Calculated properties

PBE gives AlCuNi (space group Cm) a DOS within ~0.2 eV of E_F of 0.506 states/eV per atom. PBEsol predicts that IrPd2NiGe2 (space group P-4m2) has a DOS within ~0.2 eV of E_F of 0.388 states/eV per atom. PBE predicts that the (001) surface of In (space group I4/mmm) (8.6 Å thick) (remark: doubtful) has a DOS within ~0.2 eV of E_F of 0.576 states/eV per atom. LDA gives a (110) film of NiPt (about 8 Å thick ({100} on the underlying cubic axes), with Au for the outermost Pt) a DOS within ~0.2 eV of E_F of 1.579 states/eV per atom, a spin polarization near E_F of -47.20 % and a maximum spin magnetic moment on a single atom of 0.623 Bohr magnetons. PBEsol predicts that a thin (010)-oriented layer of Al₃Cu₂ (thickness ≈ 9 Å, indexed as {331} in the underlying cubic cell) has a DOS within ~0.2 eV of E_F of 0.364 states/eV per atom. BLYP gives SnSiGe2 (space group P63mc) (remark: doubtful) a DOS within ~0.2 eV of E_F of 0.029 states/eV per atom. PBEsol predicts that the (100) surface of HfCo₂Si₂ (space group I4/mmm) (3.7 Å thick) has a DOS within ~0.2 eV of E_F of 0.830 states/eV per atom. PBE gives NiZnTe₂ (space group P3̄m1) a DOS within ~0.2 eV of E_F of 0.585 states/eV per atom and a mean carrier speed at the Fermi energy of 6.057 10⁵ m/s. PBEsol predicts that the (001) surface of MoGe2 (space group Pnma) (4.3 Å film) has a DOS within ~0.2 eV of E_F of 0.804 states/eV per atom. PBEsol predicts that the (001) surface of pyrite-type CuSe₂ (9.1 Å thick) has a DOS within ~0.2 eV of E_F of 0.665 states/eV per atom. MS2 predicts that Mo₂Nb (space group P3̄m1) has a DOS within ~0.2 eV of E_F of 0.836 states/eV per atom. LDA predicts that fcc Ir has a DOS within ~0.2 eV of E_F of 0.967 states/eV per atom and a mean carrier speed at the Fermi energy of 7.573 10⁵ m/s. PBE gives a thin (111)-oriented layer of FeNi₃ (t ≈ 8 Å, outermost Ni atoms replaced with Pd) (remark: doubtful) a DOS within ~0.2 eV of E_F of 0.787 states/eV per atom and a spin polarization near E_F of -49.15 %. LDA predicts that the (110) surface of Al₂NiMn (space group P4/mmm) (9.9 Å thick) has a DOS within ~0.2 eV of E_F of 0.576 states/eV per atom, a spin polarization near E_F of -21.53 % and a maximum spin magnetic moment on a single atom of 2.717 Bohr magnetons. PBE predicts that NiHI (space group P6₃/mmc) has a DOS within ~0.2 eV of E_F of 0.475 states/eV per atom. r2SCAN gives the (100) surface of Ni₂LuB₂C (space group I4/mmm) (6.9 Å thick) a DOS within ~0.2 eV of E_F of 0.462 states/eV per atom. PBEsol predicts that the (112̄0) surface of IrRu (space group R3̄m) (8.0 Å thick) (remark: doubtful) has a DOS within ~0.2 eV of E_F of 1.276 states/eV per atom. PBE predicts that the (11-20) surface of TaNbC2 (space group P-6m2) (9.2 Å film) has a DOS within ~0.2 eV of E_F of 0.560 states/eV per atom. r²SCAN+rVV10 gives the (100) surface of IrLaSi₃ (space group I4mm) (6.4 Å thick) a DOS within ~0.2 eV of E_F of 0.353 states/eV per atom. PBEsol predicts that the (11-20) surface of Cr2SbTe (space group P-6m2) (8.0 Å film) has a DOS within ~0.2 eV of E_F of 0.577 states/eV per atom, a spin polarization near E_F of 19.10 % and a maximum spin magnetic moment on a single atom of 3.294 Bohr magnetons. optB88-vdW gives the (001) surface of Ag₂Sc (space group I4/mmm) (13.5 Å thick) a DOS within ~0.2 eV of E_F of 0.787 states/eV per atom. PBE gives the (112̄0) surface of NiCoSi₄ (space group R3̄m) (7.5 Å thick) a DOS within ~0.2 eV of E_F of 0.431 states/eV per atom. LDA gives the (100) surface of Ag3Sn (space group Pmmn) (9.5 Å film) a DOS within ~0.2 eV of E_F of 0.239 states/eV per atom. rev-vdW-DF2 predicts that MnBaGe (space group P4/nmm) (remark: doubtful: this method may have relaxed the cell to another structure than the given one) has a DOS within ~0.2 eV of E_F of 0.840 states/eV per atom, a spin polarization near E_F of -34.28 % and a maximum spin magnetic moment on a single atom of 2.236 Bohr magnetons. In the lab, it shows an ordered moment of 3.7 μB (powder, for Mn, neutron diffraction).